Compound; Symmetry; Case; measured; Functional; Remark; Result
molybdenum(IV) telluride (MoTe2); -; 2D form, 2L, θ = 180°, Te-over-hollow registry; -; rev-vdW-DF2; -; IP 5.11 eV
A15 Ta3Sn; -; -; band gap = 0 eV (A15, a metal, no gap); PW91; -; calculated energy band gap 0.00 eV
PdBrCl; R3m; 1 + 1 superlattice; -; DFT-LDA; -; atomic volume 20.7 Å³/atom
dibismuth tritelluride (Bi2Te3); -; 2D form, bilayer, one layer rotated by 180°, Te directly above Te; -; rev-vdW-DF2; -; calculated lowest direct bandgap 0.948 eV
PtSSe; -; sheet, two layers, parallel, Se over S; -; DFT-LDA; doubtful; conduction band minimum below the vacuum level 5.49 eV
tetragonal ordered Be4CuMg0.5Cd0.5; No. 115; (2+2) SL; -; DFT (PBEsol); -; density of states within about 0.4 eV of the Fermi energy 0.191 states/eV per atom
Sb2Se2Te; -; 2D form, 2L, parallel, top-layer Se over bottom-layer Te; -; PET-OMAD-S+D3(BJ) (machine-learned potential); -; binding energy per unit area between the two layers 0.710 J/m2
tetragonal CsSnBr2Cl; No. 123; -; -; DFT (PBEsol); -; atomic volume 36.9 Å³/atom
tin(IV) oxide (SnO2); -; 2D form, 2L, θ = 180°, O atop Sn; -; PBE+D3(BJ); doubtful; IP 8.20 eV
tetragonal LiSbS2; No. 123; -; -; revTPSS; -; calculated energy band gap 0.00 eV
SnGeSeTe; Pmc21; -; -; HSE06@PBE; -; calculated energy band gap 0.96 eV
ScSbTe3; -; 2D form, 2L, θ = 180°, Te atop Sb; -; r2SCAN+D3(BJ); doubtful; IP 3.49 eV
trigonal ordered In0.5Ga0.5P0.5As0.5; No. 156; -; -; HSE06 hybrid DFT; -; calculated energy band gap 0.76 eV
Bi2SeTe2; -; sheet, two layers, turned 180°, Te over Te; -; r2SCAN+D3(BJ); doubtful; conduction band minimum below the vacuum level 5.12 eV
orthorhombic NbVO4; No. 65; (1+1) SL; -; DFT-LDA; doubtful: it includes the strain energy of another functional's geometry; E_f -2.84 eV per atom
BiSbTe3; -; sheet; -; HSE06@PBE; -; calculated energy band gap 1.24 eV
orthorhombic ordered TiSi0.75Ge0.25; No. 47; -; -; DFT (PBE); -; density of states within about 0.4 eV of the Fermi energy 0.615 states/eV per atom
orthorhombic WRuIr2; No. 25; -; -; DFT (PBEsol); -; atomic volume 14.2 Å³/atom
rhombohedral ordered TiNiSi0.5Ge0.5; No. 160; (2+2) SL; -; DFT (PBE); -; atomic volume 14.8 Å³/atom
aluminium arsenide (AlAs); -; -; volume = 22.67 Å³/atom (diffraction); GFN1-xTB (tight binding); -; atomic volume 21.7 Å³/atom
HfVO4; P-421m; 2 + 2 superlattice; -; r2SCAN meta-GGA; -; "density of states within about 0.4 eV of the Fermi energy 0.344 states/eV per atom; spin polarisation in the vicinity of the Fermi level 100 %; largest local magnetic moment (spin contribution) 1.084 Bohr magnetons"
orthorhombic ordered Al0.5Ga0.5As0.5P0.5; No. 25; (4+4) SL; -; DFT (PBE); -; atomic volume 22.2 Å³/atom
cubic dirubidium selenide; -; -; -; DFT (PBE); -; calculated energy band gap 1.80 eV
trigonal In2Al4As4BiP; No. 156; (1+1) SL; -; HSEsol; -; calculated energy band gap 0.00 eV